DFT results

Calculations on CaCu₂NSi₂ (No. 139) with r²SCAN yield a volume per atom of 15 Å^3/atom.

Calculations on BaMgSe₂ (No. 63) (in the BaMgS₂ lattice) with PET-OMat-S (machine-learned potential) yield a minimum optical phonon frequency ω_min at the Γ point (imaginary modes negative) of -48.63 cm^-1.

Calculations on Ga₄S₄SeTe (No. 44) with LDA yield an enthalpy of formation of -0.7 eV/atom.

With GGA-PBEsol, we obtain for F₆Ga₂Pd (No. 225) a direction-averaged hole mass mh (harmonic mean) of 1.862 m_0, a Voigt–Reuss–Hill shear modulus of 6.97 GPa, a VRH Young's modulus of 19.13 GPa, an elastic stiffness constant C11 of 36.59 GPa, an elastic stiffness constant C12 of 19.42 GPa and an elastic stiffness constant C44 of 6.06 GPa.

With rev-vdW-DF2, we obtain for MoTe3S8 (R-3m) a theoretical band gap of 0.0 eV.

In experiments on unstrained MoTe2 (P63/mmc), the smallest direct gap is 1.03 eV (room-temperature photoluminescence). With HSE06, we obtain for 3R-MoTe₂ (No. 160) ((0001) in-plane biaxial strain of +1.5%) a theoretical lowest direct bandgap of 1.334 eV.

Calculations on OTa (No. 166) with vdW-DF3-opt1 yield an average DOS within approximately ±0.2 eV of the Fermi level of 0.426 states/eV per atom and a mean Fermi speed of 7.812 10⁵ m/s.

Calculations on CaTe₄Zn₃ (No. 6) with PBEsol+U yield a theoretical lowest direct bandgap of 1.054 eV.